Computed values

r2SCAN predicts that barium zincate in P3$_{1}$21 has an elastic shear modulus of 36.4 GPa and an E-modulus of 96.5 GPa.
PBEsol gives BaDyS$_{2}$ in Fd$\bar{3}$m an elastic shear modulus of 42 GPa and an E-modulus of 106 GPa.
r2SCAN gives PdBe12 in I4/mmm an elastic shear modulus of 72 GPa and an E-modulus of 182 GPa.
r2SCAN gives SrMg$_{2}$F$_{6}$ in P$\bar{3}$1m an elastic shear modulus of 33 GPa and an E-modulus of 87 GPa.
r2SCAN predicts that Ra$_{2}$DyBiO$_{6}$ in Fm$\bar{3}$m has an elastic shear modulus of 78 GPa and an E-modulus of 194 GPa.
r2SCAN predicts that CeCr$_{2}$B$_{6}$ in Immm has an elastic shear modulus of 216.2 GPa and an E-modulus of 503 GPa.
r2SCAN+rVV10 predicts that SrSiP$_{2}$ in I$\bar{4}$2d has an elastic shear modulus of 30.8 GPa and an E-modulus of 79.4 GPa.
r2SCAN gives lanthanum fluoride selenide in P6$_{3}$/mmc an elastic shear modulus of 45 GPa and an E-modulus of 115 GPa.
r2SCAN predicts that lanthanum phosphate in I4$_{1}$/a has an elastic shear modulus of 43.3 GPa and an E-modulus of 118 GPa. Measurements on LaPO4 (P21/c) find a shear modulus of 51 GPa (polycrystal) and a Young's modulus of 133 GPa (polycrystal).
r2SCAN predicts that Yb$_{2}$Ag$_{7}$ in Cmcm has an elastic shear modulus of 29 GPa and an E-modulus of 77 GPa.
r2SCAN predicts that PrRh₂Si₂ in No. 139 has an elastic shear modulus of 89 GPa and an E-modulus of 221 GPa.
r2SCAN predicts that Na2Pb2O5 in Cmcm has an elastic shear modulus of 23 GPa and an E-modulus of 63 GPa.
r2SCAN+rVV10 gives RbCuTe in Cmcm an elastic shear modulus of 6.2 GPa and an E-modulus of 16.5 GPa.
r2SCAN gives ThVB$_{4}$ in Cmmm an elastic shear modulus of 192.2 GPa and an E-modulus of 442 GPa.
r2SCAN predicts that PrPd₆Si₄ in No. 187 has an elastic shear modulus of 54 GPa and an E-modulus of 147 GPa.
r2SCAN predicts that TbInTa2O8 in P2 has an elastic shear modulus of 53.6 GPa and an E-modulus of 144 GPa.
r2SCAN gives Fe₄ZnB₄ in No. 115 an elastic shear modulus of 135.8 GPa and an E-modulus of 329 GPa.
r2SCAN gives NaSn$_{2}$ in P6/mmm an elastic shear modulus of 16 GPa and an E-modulus of 42 GPa.
r2SCAN predicts that BaMg$_{2}$S$_{3}$ in Cmc2$_{1}$ has an elastic shear modulus of 13 GPa and an E-modulus of 36 GPa.
r2SCAN gives K2Sr2PbO5 in C2/m an elastic shear modulus of 44.1 GPa and an E-modulus of 109 GPa.
r2SCAN gives Nb12SnGe3 in Fm-3 an elastic shear modulus of 57 GPa and an E-modulus of 154 GPa.
r2SCAN+rVV10 gives thallium(I) hydroxide in P2$_{1}$3 an elastic shear modulus of 8 GPa and an E-modulus of 21.4 GPa.
r2SCAN gives neodymium orthoantimonate in P2$_{1}$/c an elastic shear modulus of 38 GPa and an E-modulus of 105 GPa.
r2SCAN predicts that AcBO$_{3}$ in R3m has an elastic shear modulus of 50.9 GPa and an E-modulus of 127 GPa.
r2SCAN+U predicts that manganese tetrafluoride in I$\bar{4}$2d has an elastic shear modulus of 3 GPa and an E-modulus of 6 GPa.
r2SCAN predicts that Ba$_{2}$Ca(BO$_{3}$)$_{2}$ in C2/m has an elastic shear modulus of 38 GPa and an E-modulus of 99 GPa.
r2SCAN gives LiB$_{3}$ in P6/mmm an elastic shear modulus of 96 GPa and an E-modulus of 225 GPa.
r2SCAN predicts that Dy$_{5}$S$_{7}$ in C2/m has an elastic shear modulus of 43 GPa and an E-modulus of 109 GPa.
r2SCAN predicts that TlScO$_{2}$ in P6$_{3}$/mmc has an elastic shear modulus of 45 GPa and an E-modulus of 120 GPa.
r2SCAN+U predicts that La$_{2}$CoGaO$_{6}$ in R$\bar{3}$ has an elastic shear modulus of 73 GPa and an E-modulus of 195 GPa.
r2SCAN predicts that CaTi$_{3}$N$_{4}$ in R$\bar{3}$m has an elastic shear modulus of 171.6 GPa and an E-modulus of 415 GPa.
r2SCAN predicts that samarium niobate in P2/c has an elastic shear modulus of 68 GPa and an E-modulus of 178 GPa.